DFT results

formula & space group & system & theory & remark & result & observed \\
\hline
Ta$_{2}$NbN$_{3}$ & P-62m & -1.5% biaxial strain parallel to (0001) & r²SCAN & - & density of states within about 0.4 eV of the Fermi energy 0.059 states/eV per atom & - \\
Ba$_{4}$Bi$_{3}$ & I-43d & - & TPSS & doubtful & density of states within about 0.4 eV of the Fermi energy 0.629 states/eV per atom & - \\
YInSnMoS8 & I-4m2 & at 4.5 GPa & PBE & doubtful & density of states within about 0.4 eV of the Fermi energy 0.134 states/eV per atom & - \\
Re$_{3}$MoO$_{12}$ & P4/mmm & in the unit cell of W$_{3}$MoO$_{12}$ & PBE & doubtful & density of states within about 0.4 eV of the Fermi energy 0.210 states/eV per atom & - \\
NiSb$_{2}$ & Pnnm & - & r²SCAN & - & density of states within about 0.4 eV of the Fermi energy 0.398 states/eV per atom & - \\
PbMoO$_{3}$ & Pm-3m & in the unit cell of PbBiO$_{3}$ & PBE & - & density of states within about 0.4 eV of the Fermi energy 0.637 states/eV per atom & - \\
NbHf$_{3}$O$_{8}$ & P2/m & uniaxial strain ε = +1% along [010] & r²SCAN & doubtful & density of states within about 0.4 eV of the Fermi energy 0.246 states/eV per atom & - \\
HfZrTa2Se8 & P2/m & +1.5% biaxial strain in the (001) plane & r2SCAN+D3(BJ) & - & density of states within about 0.4 eV of the Fermi energy 0.415 states/eV per atom; ΔE vs. the undeformed cell 5.064 meV atom⁻¹; avg. in-plane stress (+ = tension) 2.251 GPa & - \\
CrN & I4/mmm & - & optB86b-vdW & - & density of states within about 0.4 eV of the Fermi energy 0.788 states/eV per atom; Voigt–Reuss–Hill shear modulus 146.3 GPa; Young's modulus (Voigt–Reuss–Hill average) 371.6 GPa; largest local spin magnetic moment μ$_{spin}$ 2.264 Bohr magnetons; Hill-averaged Poisson ratio 0.269; polycrystalline longitudinal sound velocity 8.585 km s⁻¹ & CrN (Fm-3m): Young's modulus 400 GPa (298 K), Poisson's ratio 0.22 (film); CrN (phase not stated): ordered moment 2.36 μB (for Cr, 4.2 K, low-temperature distorted phase, neutron diffraction) \\
WNbAl$_{10}$ & P312 & uniaxial ε_[0001] = -3%, ε$_{⊥}$ = 0 & r²SCAN & doubtful & density of states within about 0.4 eV of the Fermi energy 0.268 states/eV per atom & - \\
CoNi3Si8 & Pm-3m & +0.5% biaxial strain in the (001) plane & r²SCAN & doubtful & density of states within about 0.4 eV of the Fermi energy 0.141 states/eV per atom & - \\
W3PtS2Se6 & P3m1 & - & LDA & - & density of states within about 0.4 eV of the Fermi energy 0.234 states/eV per atom & - \\